First-principles data

## Al₂PAs (space group P4̄m2), Zn_Al center (next to 4 P), 1 in 16
PBE results
lattice parameter a: 3.959 Å
c-axis lattice parameter: 11.30 Å
mean dopant-site bond length (CN = 4): 2.408 Å
change in average atomic volume: -0.075 %

## NbMoB4 (space group P6/mmm), neutral Mo vacancy, 24-atom cell, from the pure elements
PBEsol results
formation energy E_f: 0.29 eV

## wurtzite InP
HSE06@PBE results
calculated energy band gap: 1.16 eV
expt.: InP (P63mc): band gap = 1.42 eV (nanostructure, 300 K, photoluminescence)

## alpha-ZrSi(010) surface, 3.8 Å film
PBE results
surface formation energy: 1.87 J/m2

## Bi2Sb2SeTe5, neutral Te-on-Bi antisite in a sheet, 20-atom cell
LDA results
remark: doubtful
workfunction: 4.79 eV

## NiFe₃P₂(100) surface (space group Pmn2₁), 7.0 Å film
PBEsol results
calculated energy band gap: 0.00 eV

## VZrSe₄(010) surface (space group Pc), 12.6 Å film
r2SCAN results
workfunction: 5.54 eV

## W₂TaN₃ (space group P6̄m2), V_N⁰ center (next to 6 W), 24-atom cell
r2SCAN results
density of states N(E) averaged over approximately EF ± 0.4 eV: 0.262 states/eV per atom

## trirutile Ta₂MgO₆(001) surface, 9.2 Å film
HSE06@PBE results
calculated lowest direct bandgap: 4.595 eV
expt.: bulk Ta2MgO6 (P42/mnm): band gap = 4.28 eV (absorption edge in optical transmission)

## CuCo, film with its surfaces parallel to the (112̄0) planes, about 7 Å thick
PBE results
density of states N(E) averaged over approximately EF ± 0.2 eV: 1.054 states/eV per atom
spin polarisation near the Fermi level: -71.34 %
largest single-site spin moment (m_max): 1.799 Bohr magnetons

## RuZrN₂(112̄0) surface (space group R3̄m), 6.6 Å film
PBE results
nearest-neighbor distance averaged over all atoms: 2.114 Å
distance between the top and bottom atomic planes of the slab: 4.933 Å
shortest interatomic distance: 2.096 Å

## Zr2Si (space group I4/mcm), (101) surface, 6.2 Å film
SevenNet-l3i5 (machine-learned potential) results
surface formation energy: 1.74 J/m2

## LiNbO2 (space group P63/mmc), neutral Nb vacancy, 32-atom cell
HSE06 results
remark: doubtful: the step to a band edge, which was taken from another method's bands, may not hold here
calculated E_gap (HOMO-LUMO): 0.000 eV

## TaMoS3Se (space group P3m1), neutral Mo vacancy, 24-atom cell, from the pure elements
optB88-vdW results
remark: doubtful: it includes the strain energy of another functional's geometry
formation energy E_f: 6.39 eV

## Fe2CoNi (space group Pmma), (100) surface, 7.0 Å film
PBEsol results
net magnetic moment μ: 1.92 μ_B/atom

## cubic GaV₄S₈(001) surface, 4.8 Å film
PBEsol results
surface formation energy: 0.42 J/m2

## Sn₂CdZnO₆ (space group R3)
PBEsol results
mean atomic volume: 12.1 Å³ per atom

## NbSeTe (space group P6₃mc), 2D sheet, 3 layers
PBE+rVV10L results
density of states N(E) averaged over approximately EF ± 0.2 eV: 1.022 states/eV per atom

## Sb₂Te₃ (space group R3̄m), 2D sheet, 1 layer
optB88-vdW results
electron effective mass: 0.10 m_0

## rock-salt VC(001) surface (space group Fm3̄m), 6.3 Å film
PBE results
nearest-neighbor distance averaged over all atoms: 2.014 Å
distance between the top and bottom atomic planes of the slab: 4.270 Å
shortest interatomic distance: 1.944 Å

## Al₃InO₆ (space group R3), Ge_Al center (site 1 of 3), 1 in 12
LDA results
calculated widest gap in the density of states around EF: 2.681 eV
calculated E_gap (HOMO-LUMO): 0.000 eV

## NbTa₂CN₂(010) surface (space group Amm2), 18.5 Å film
PBE results
workfunction: 4.46 eV

## TiAs(112̄0) surface (space group P6₃/mmc), 9.0 Å film
PBE results
density of states N(E) averaged over approximately EF ± 0.4 eV: 0.753 states/eV per atom

## Al₂Nb₃HfC₂ (space group P3m1), Sc_Nb center (site 2 of 3), 1 in 12
LAK results
remark: doubtful: it includes the strain energy of another functional's geometry
ΔE_sub: -0.24 eV

## W3Mo2 (space group Fmmm), (010) surface, 6.7 Å film
PBEsol results
workfunction: 4.58 eV

## InGa3Al2N6 (space group Cm), neutral N vacancy (next to 2 Al and 2 Ga), 36-atom cell
PBEsol results
average displacement of first-nearest-neighbor atoms away from the defect site: -0.006 Å
largest displacement of a host atom: 0.177 Å

## ZrB₁₂(001) surface (space group Fm3̄m), 7.4 Å film
PBE results
density of states N(E) averaged over approximately EF ± 0.2 eV: 0.224 states/eV per atom

## SiC (space group P-6m2), (11-20) surface, 7.7 Å film
vdW-DF results
valence band maximum below the vacuum level: 5.30 eV
expt.: SiC (phase not stated): ionisation energy = 6.5 eV (approximate value)

## rhombohedral Sb (space group R-3m), (11-20) surface, 6.6 Å film
r2SCAN results
calculated lowest direct bandgap: 0.590 eV

## VHfB₂(100) surface (space group Pmn2₁), 9.2 Å film
PBEsol results
workfunction: 3.87 eV

## Ca2NF (space group R-3m), neutral Ca vacancy, 28-atom cell, from the pure elements
LDA results
remark: doubtful: it includes the strain energy of another functional's geometry
formation energy E_f: 5.17 eV

## Al₂AsSb (space group P4̄m2), Sn_As center, 1 in 8
PBEsol results
lattice parameter a: 4.212 Å
c-axis lattice parameter: 5.955 Å
mean dopant-site bond length (CN = 4): 2.642 Å
change in average atomic volume: 1.546 %